Calculated properties

1. tin titanium lead oxide (Sn2TiPbO6) (P4mm): G0W0+BSE lowest direct exciton binding energy 0.332 eV, index of refraction at 589 nm (excitons included) 2.565
2. gamma''-NbNi3 (I4/mmm): PBEsol heat of formation -0.32 eV per atom; vs experiment: NbNi3 (δ): formation enthalpy = -130 kJ/mol
3. Nb (Im-3m), -3% uniaxial strain along [001], other dimensions held: PBEsol DOS within ~0.2 eV of E_F 1.480 states/eV per atom, Fermi-surface average of v_F 5.703 10⁵ m/s, strain-induced change in total energy 13.27 meV atom⁻¹, longitudinal stress in uniaxial tension (+) or compression (−) -8.279 GPa
4. manganese niobium selenide (MnNbSe3) (P21/m): PET-OMat-S (machine-learned potential) (remark: doubtful: it includes the strain energy of another functional's geometry) heat of formation -0.66 eV per atom
5. Al3Se2S (P3m1), at 3 GPa: rev-vdW-DF2 second-order elastic constant C33 77.69 GPa, second-order elastic constant C44 19.11 GPa, ν_VRH 0.275
6. TiSe (Pnma), -2.4% biaxial strain in the (001) plane: PBEsol atomic volume 16.4 Å³ per atom; vs experiment: unstrained TiSe (Pnma): volume = 17.56 Å³/atom (diffraction)
7. EuAg4Sn (F-43m): r2SCAN net magnetic moment μ 1.16 μ_B/atom
8. Ag5SbO4Se (P4/nmm), on the lattice of Ag5PO4Se: r2SCAN mean nearest-neighbour (NN) spacing 2.132 Å, ⟨d_NN⟩ (Sb site, 4-fold coordination) 1.876 Å
9. indium beta-alumina (InAl11O17), +1% biaxial strain in the (10-10) plane: PBEsol atomic volume 10.9 Å³ per atom
10. BaFe2P4O14 (C2/c): PBEsol+DMFT (remark: not the ground state) largest paramagnetic-state d-shell local moment at long times 4.733 μB, largest instantaneous d-electron local moment 4.758 μB
11. Sr2SeTe (P4/nmm): LDA calculated band gap E_g 1.77 eV
12. La2BiSbO4Te2 (Amm2): HSE06 calculated E_g^dir 1.784 eV